PET-OMat-S (machine-learned potential) predicts that ZrSc5GaTe2 (space group Amm2, no. 38) has a volume of 22.6 Å³/atom. GGA-PBE gives NaInF4 (space group R-3m, no. 166) a lowest optical phonon at the zone centre (negative if imaginary) of 108.3 cm⁻¹, a mean electronic relative permittivity of 2.328, a long-wavelength refractive index (mean over directions) of 1.526 and a birefringence (extraordinary less ordinary index) of -0.023. GGA-PBEsol predicts that NiAg3(111) (space group Pm-3m, no. 221) (t_film = 9.0 Å) has a surface energy of 1.18 J/m2. PW91 predicts that Cd incorporated on the In sublattice in InCu3O2 (space group R-3m, no. 166) (site fraction 1/4) (remark: doubtful: it includes the strain energy of another functional's geometry) has a substitution energy of 0.37 eV. PET-OMat-S (machine-learned potential) predicts that WCo2Ni2Si7 (space group R3m) has an elastic constant C44 of 63.33 GPa and a Poisson's ratio (Hill average) of 0.323. DFT-LDA gives neutral interstitial Si in ordered Ge0.5Si4.5C2 (space group Cm, no. 8) (relative to the pure elements, supercell of 42 atoms) (remark: doubtful: it includes the strain energy of another functional's geometry) a formation energy of 3.38 eV. GGA-PBEsol predicts that ordered Mg0.5Hg0.25Zn0.25Se(010) (space group Cm, no. 8) (t_film = 10.5 Å) has an electron affinity of 4.23 eV. SevenNet-l3i5+D3(BJ) (machine-learned potential) predicts that ordered ZrNCl0.5Br0.5 (space group R3m, no. 160) has a bulk modulus of 55 GPa. r2SCAN meta-GGA gives zinc-blende AlAs(110) (t_film = 8.0 Å) a calculated smallest direct gap of 2.055 eV. Experiment gives bulk AlAs (F-43m) a smallest direct gap of 3.02 eV (298 K, at zone centre). RPBE predicts that ZrO2(100) (space group P42/nmc, no. 137) (t_film = 10.8 Å) has a calculated band gap of 3.56 eV. As measured, bulk ZrO2 (tetragonal, P42/nmc) has a band gap of 5.8 eV. MACE-MPA-0+D3(BJ) (machine-learned potential) predicts that ordered As2S1.5Se1.5 (space group Cm, no. 8) has a shear modulus (Hill average) of 11.04 GPa, a Young's modulus (Hill average) of 28.74 GPa and a Poisson's ratio (Hill average) of 0.301. HSE06@PBE gives the (11-20) surface of MgCdSSe (space group P3m1) (6.3 Å film) an ionization potential of 6.78 eV. r2SCAN meta-GGA predicts that the (110) surface of InGa (space group Pm-3m) (15.0 Å film) (remark: doubtful) has a density of states within about 0.2 eV of the Fermi level of 0.387 states/eV per atom. TPSS gives a sheet of Sn3GeO4 (space group I4mm) (1 layer) an electron affinity of 2.56 eV. PW91 predicts that ordered TiPtGe0.5Si0.5(11-20) (space group R3m, no. 160) (t_film = 8.3 Å) (remark: doubtful: it includes the strain energy of another functional's geometry) has a surface energy of 1.99 J/m2. r²SCAN+D3(BJ) gives Hf2TiS3Se3 (space group Cm, no. 8) a formation energy of -1.63 eV/atom. GGA-PBEsol gives an ultrathin sheet of Mn2AsPS6 a mean distance to the nearest neighbour of 2.189 Å, a height between the outermost atoms of 3.101 Å, a lattice constant a of 5.894 Å, a mean distance from P to its 4 nearest neighbours of 2.152 Å and a mean distance from As to its 4 nearest neighbours of 2.414 Å. r2SCAN meta-GGA gives a neutral H vacancy in NaLiSiH6 (space group F-43m) (36-atom cell) a net spin moment of the cell of 1 μB and a largest spin moment on one atom of 0.109 μB. GGA-PBEsol gives Al4N3F3(100) (space group C2, no. 5) (t_film = 16.4 Å) an ionization potential of 4.80 eV. GGA-PBEsol predicts that S substituting for Br in NaTiNBr (space group R3m) (25% S) has a density of states within about 0.4 eV of the Fermi level of 0.505 states/eV per atom, a spin polarisation near the Fermi level of 23.17 %, a net spin moment of the cell of 1.551 μB and a largest spin moment on one atom of 0.449 μB. HSE06@PBE gives monoclinic KO3Cl a calculated smallest direct gap of 7.221 eV. Experiment gives it a band gap of 8.0 eV (reflection and photoemission yield spectra). DFT-LDA gives PdCoO2 delafossite(11-20) (t_film = 4.2 Å) a mean distance to the nearest neighbour of 1.840 Å, a distance between the film's outermost nuclei of 2.713 Å and a shortest distance between two atoms of 1.795 Å. DFT-LDA gives a sheet of NbS2 (space group P63/mmc) (2 layers) a density of states within about 0.2 eV of the Fermi level of 0.828 states/eV per atom. vdW-DF-C09 gives a neutral O vacancy (next to 3 Si) in ordered Sn0.25Si0.75O2 (space group Cmmm, no. 65) (simulation box of 24 atoms) a calculated widest gap near the Fermi level of 2.040 eV and a calculated gap between filled and empty levels of 2.040 eV.